NiPdGe2 in #11
functional: DFT-PBE
mean atomic volume: 15.2 Å³/atom

ordered Sn0.1Ge0.9 in #160
functional: GFN1-xTB (tight binding)
mean atomic volume: 25.1 Å³/atom

Co2Ni2SiGe3 in Pm
functional: AM05
remark: doubtful: it includes the strain energy of another functional's geometry
E_f: -0.43 eV atom⁻¹

β-magnesium arsenide
functional: DFT-PBEsol
calculated E_g (direct): 0.923 eV
measured: Mg3As2 (cubic, Ia-3): band gap = 2.6 eV

beta-chromium phosphate
functional: DFT-PBE
remark: not the ground state; doubtful: it includes the strain energy of another functional's geometry
E_f: -2.04 eV atom⁻¹

antimony in #225
functional: DFT (LDA)
mean atomic volume: 25.8 Å³/atom
measured: volume = 24.49 Å³/atom (diffraction)

SnSi6C7 in #160
functional: PET-OMat-S (machine-learned potential)
C44: 121.7 GPa
isotropic Poisson ratio (VRH): 0.184
empirical-model Hv: 22.50 GPa
longitudinal acoustic velocity (polycrystalline average): 9.926 km/s
aggregate shear-wave velocity V_S: 6.176 km/s
θ_D from elastic constants: 903.8 K

Hg2Ge2N3Cl3 in #146
functional: PBEsol+D3
remark: doubtful: it includes the strain energy of another functional's geometry
E_f: -0.07 eV atom⁻¹

Zn4Te2SSe in #38, P = 2 GPa
functional: HSE06@PBE
calculated E_g (direct): 1.853 eV

ordered Ta0.5Nb0.5Ru in #123
functional: DFT-PBEsol
C13: 214.1 GPa
C33: 357.4 GPa
C44: 61.84 GPa

Ni5Fe4Mn in #10
functional: DFT-PBEsol
calculated VBM–CBM gap: 0.00 eV

ordered MoS1.75Se0.25 in #8
functional: PBE+D3(BJ)
harmonic mean of the directional hole effective masses: 0.742 mₑ

AlB5N4P2 in P3m1
functional: rVV10
E_f: -0.11 eV atom⁻¹

GaInSc2O6 in #164
functional: DFT-HSE06
calculated VBM–CBM gap: 3.50 eV

Al2GaPAs2 in #156, under uniaxial strain of -1% in the [0001] direction
functional: GW (G0W0@LDA)
calculated VBM–CBM gap: 1.57 eV

HfWSbP in Imm2, -1.2% biaxial strain in the (001) plane
functional: PET-MAD-S 1.6 (machine-learned potential)
strain energy: 4.766 meV per atom
half-trace of the in-plane stress tensor (compression negative): -3.380 GPa

Pb2MgS2Se in #44
functional: DFT-HSE06
calculated E_g (direct): 1.732 eV

LuSiGeTaO8 in I-4m2
functional: SevenNet-0 (machine-learned potential)
mean atomic volume: 11.5 Å³/atom

HfPtTe4 in P2/m
functional: DFT (LDA)
density of states N(E) averaged over approximately E_F ± 0.2 eV: 0.429 states/eV per atom

rocksalt titanium carbide in #225
functional: AM05
E_f: -0.88 eV atom⁻¹
measured: formation enthalpy = -185 kJ/mol (NaCl type, 298 K)

D022 vanadium trialuminide
functional: DFT (LDA)
C33: 292.4 GPa
C44: 114.8 GPa
isotropic Poisson ratio (VRH): 0.174
longitudinal acoustic velocity (polycrystalline average): 8.493 km/s
aggregate shear-wave velocity V_S: 5.337 km/s
θ_D from elastic constants: 725.2 K

InBN2 in #51
functional: HSE06@PBE
calculated E_g (direct): 1.397 eV

CuPTe2 in #166
functional: DFT-PBEsol
lowest ω_opt(Γ) (< 0 if imaginary): 99.51 cm⁻¹

β-TaNO in P21/c
functional: DFT-r2SCAN
mean atomic volume: 10.7 Å³/atom
measured: volume = 10.76 Å³/atom (diffraction)

ordered AlSb0.25P0.75 in #215
functional: GFN1-xTB (tight binding)
remark: without LO-TO splitting
highest phonon wavenumber at q = 0 (without LO–TO splitting): 384 cm⁻¹

yttrium orthoaluminate in #12
functional: MACE-MPA-0 (machine-learned potential)
E_f: -3.27 eV atom⁻¹
measured: YAlO3 (perovskite, Pnma): formation enthalpy = -1813.4 kJ/mol, or -3.7589 eV/atom (298 K)

InCuCs2Br6 in #139, +1.5% (110) biaxial strain, out-of-plane dimension fixed
functional: DFT-PBE
remark: doubtful
harmonic mean of the directional hole effective masses: 1.036 mₑ

TaZrBa2O6 in #123
functional: SevenNet-0 (machine-learned potential)
C44: 63.19 GPa
isotropic Poisson ratio (VRH): 0.289
longitudinal acoustic velocity (polycrystalline average): 5.964 km/s
aggregate shear-wave velocity V_S: 3.246 km/s
θ_D from elastic constants: 439.1 K

AlAuInAs3 in #8
functional: DFT-PBEsol
density of states N(E) averaged over approximately E_F ± 0.2 eV: 0.454 states/eV per atom

SnSiO4 in I-4
functional: revPBE
calculated E_g (direct): 3.292 eV

ordered SnS1.75Se0.25 in #6, under uniaxial strain of +1.5% in the [100] direction
functional: PBE+D3(BJ)
strain energy: 1.726 meV per atom
tension-positive uniaxial stress: 1.611 GPa

GeSi3O8 in C2/m
functional: DFT-PBEsol
E_f: -2.55 eV atom⁻¹